First-principles data

monoclinic Mg₇Pd₂Ga₂ (C2/m)
functional: r²SCAN
formation energy: -0.38 eV per atom

rhombohedral Zn₂MnGeO₆ (R3)
functional: r2SCAN+U
formation energy: -1.83 eV per atom

matlockite-type LaOCl
functional: HSE06
formation energy: -3.33 eV per atom
experimental value: formation enthalpy -1014 kJ/mol (powder, average of published experimental values)

cubic MgHf₃N₄ (Pm3̄m)
functional: r2SCAN+rVV10
formation energy: -1.90 eV per atom

triclinic Cu₈V₇MoO₃₂ (P1)
functional: r2SCAN+U+rVV10
formation energy: -1.49 eV per atom

CuPt-ordered In₀.₅Ga₀.₅P
functional: HSE06+D3
formation energy: -0.36 eV per atom

trigonal Be₃₅TcO₃₆ (P3m1)
functional: r²SCAN
formation energy: -2.84 eV per atom

tetragonal Pd₅GaAl₂ (I4/mmm)
functional: r²SCAN
formation energy: -0.72 eV per atom

tetragonal Zr₂Cd (I4/mmm)
functional: r²SCAN
formation energy: -0.13 eV per atom

GaAlP2 (R3m)
functional: r2SCAN+rVV10
formation energy: -0.62 eV per atom

tetragonal TaCuAl₂ (P4/mmm)
functional: r²SCAN
formation energy: -0.29 eV per atom

rhombohedral PbZnF₆ (R3̄)
functional: r2SCAN+rVV10
formation energy: -2.32 eV per atom

tetragonal Fe₃AlSi₂ (P4/mmm)
functional: PBEsol
formation energy: -0.58 eV per atom

orthorhombic Na₂UO₄ (Pbam)
functional: HSE06
formation energy: -2.76 eV per atom
experimental value: formation enthalpy -2.798 eV/atom (298.15 K, solution calorimetry)

monoclinic Nb₁₆V₁₅SbO₈₀ (Cm)
functional: r²SCAN
formation energy: -2.67 eV per atom

cubic SrMg (Pm3̄m), spin-unpolarized
functional: r²SCAN
formation energy: -0.05 eV per atom

monoclinic Nb₂₅S₄₈ (Cm)
functional: r2SCAN+rVV10
formation energy: -1.25 eV per atom

triclinic Sr₃Al₃N₅ (P1̄)
functional: HSE06
formation energy: -1.13 eV per atom

Bi5In2O12 (C2/m)
functional: r²SCAN
formation energy: -1.27 eV per atom

triclinic Cu₈Ti₁₅SbO₄₀ (P1)
functional: HSE06
formation energy: -2.43 eV per atom

monoclinic Ba₂CuAlF₉ (P2₁)
functional: r2SCAN+U
formation energy: -3.61 eV per atom

monoclinic Ag₈Zn₄MnSc₃F₂₈ (Pm)
functional: r2SCANh
formation energy: -2.61 eV per atom

KMg5Pt2 (Immm)
functional: r2SCAN+rVV10
formation energy: -0.42 eV per atom

tetragonal Na₃Sn (I4/mmm)
functional: r²SCAN
formation energy: -0.19 eV per atom

Hf2Rh5Ga (Pbam)
functional: r²SCAN
formation energy: -0.96 eV per atom

trigonal CuScSe₂ (P3m1)
functional: r²SCAN
formation energy: -1.28 eV per atom

Th3RuTe2 (P4/mmm)
functional: r2SCAN+rVV10
formation energy: -0.83 eV per atom

orthorhombic CuAlTeS (I2₁2₁2₁)
functional: r2SCAN+rVV10
formation energy: -0.62 eV per atom

cubic Pt₅Se₈ (F4̄3m)
functional: r²SCAN
formation energy: -0.38 eV per atom

tetragonal La₄BiS₃ (I4/mmm)
functional: r2SCAN+rVV10
formation energy: -2.06 eV per atom

orthorhombic FeCoP (Pnma)
functional: r²SCAN
formation energy: -0.43 eV per atom

monoclinic Cu₂Ga₂Te₃S (C2)
functional: r²SCAN
formation energy: -0.41 eV per atom